- AlBP₂ [R3m, #160]: DFT (PBEsol) (remark: without LO-TO splitting) highest Γ-point phonon frequency 706 1/cm
- Ni₃Sn₂Te₂ [R3̄m, #166]: PET-MAD-S 1.6 (machine-learned potential) (remark: without LO-TO splitting) highest Γ-point phonon frequency 281 1/cm
- B₂NP [P4̄m2, #115]: DFT (PBEsol) (remark: without LO-TO splitting) highest Γ-point phonon frequency 907 1/cm
- rocksalt BrNa, at 6 GPa: DFT (PBE) (remark: without LO-TO splitting) highest Γ-point phonon frequency 193 1/cm; vs experiment: BrNa (Fm-3m): highest zone-centre phonon 135 cm⁻¹ (film, far-infrared transmission)
- epsilon-HfH2 [I4/mmm]: PET-OMAD-S (machine-learned potential) (remark: without LO-TO splitting) highest Γ-point phonon frequency 1359 1/cm
- In2GaN3 [Immm]: WC (remark: without LO-TO splitting) highest Γ-point phonon frequency 533 1/cm
- cubic CTa, under biaxial strain of +1.6% in the (001) plane: PET-OMAD-S (machine-learned potential) (remark: without LO-TO splitting) highest Γ-point phonon frequency 587 1/cm
- Cu₂Ge [P4/nmm, #129]: DFT (PBEsol) (remark: without LO-TO splitting) highest Γ-point phonon frequency 226 1/cm
- Al₄AsP₃ [R3m, #160]: DFT (PBE) (remark: without LO-TO splitting) highest Γ-point phonon frequency 452 1/cm
- GeNbTi [P3m1, #156]: PET-MAD-S 1.6 (machine-learned potential) (remark: doubtful: it relaxed to a cell whose proportions differ from the given one's by over 8%; without LO-TO splitting) highest Γ-point phonon frequency 288 1/cm
- Al₂GaN₂P [P3m1, #156]: DFT (PBEsol) (remark: without LO-TO splitting) highest Γ-point phonon frequency 701 1/cm
- Ag₂GaSc [Fm3̄m, #225]: PET-OMAD-S (machine-learned potential) (remark: without LO-TO splitting) highest Γ-point phonon frequency 215 1/cm
- antifluorite Na₂Te, under biaxial strain of -2.4% in the (001) plane: DFT (PBEsol) (remark: without LO-TO splitting) highest Γ-point phonon frequency 159 1/cm
- BrKSe₃ [R3m, #160]: DFT (PBE) (remark: without LO-TO splitting) highest Γ-point phonon frequency 286 1/cm
- AsGaP₂Sb₂ [I4̄m2, #119]: DFT (PBEsol) (remark: without LO-TO splitting) highest Γ-point phonon frequency 337 1/cm
- NNaSn [P6₃mc, #186]: DFT (PBEsol) (remark: without LO-TO splitting) highest Γ-point phonon frequency 522 1/cm
- Al₂As₂InP [I4̄m2, #119]: PET-OMAD-S (machine-learned potential) (remark: without LO-TO splitting) highest Γ-point phonon frequency 396 1/cm
- BaHgO2 [R-3m]: DFT (PBEsol) (remark: without LO-TO splitting) highest Γ-point phonon frequency 642 1/cm
- CTiW [R3m, #160]: MACE-MPA-0 (machine-learned potential) (remark: without LO-TO splitting) highest Γ-point phonon frequency 599 1/cm
- AsB₃N₂ [I4̄m2, #119], ε_[100] = -2%, uniaxial: DFT (PBEsol) (remark: without LO-TO splitting) highest Γ-point phonon frequency 1004 1/cm
- MoW₂ [I4/mmm, #139]: DFT (PBE) (remark: without LO-TO splitting) highest Γ-point phonon frequency 243 1/cm
- HfN₃Zr₂ [P3̄m1, #164]: PET-OMat-S (machine-learned potential) (remark: without LO-TO splitting) highest Γ-point phonon frequency 509 1/cm
- NaCl-type IRb, at 2 GPa: PET-OMAD-S (machine-learned potential) (remark: without LO-TO splitting) highest Γ-point phonon frequency 97 1/cm; vs experiment: IRb (Fm-3m): highest zone-centre phonon 76 cm⁻¹ (film, far-infrared transmission)
- Ba2N [R-3m], +2% biaxial strain in the (0001) plane: DFT (PBEsol) (remark: without LO-TO splitting) highest Γ-point phonon frequency 308 1/cm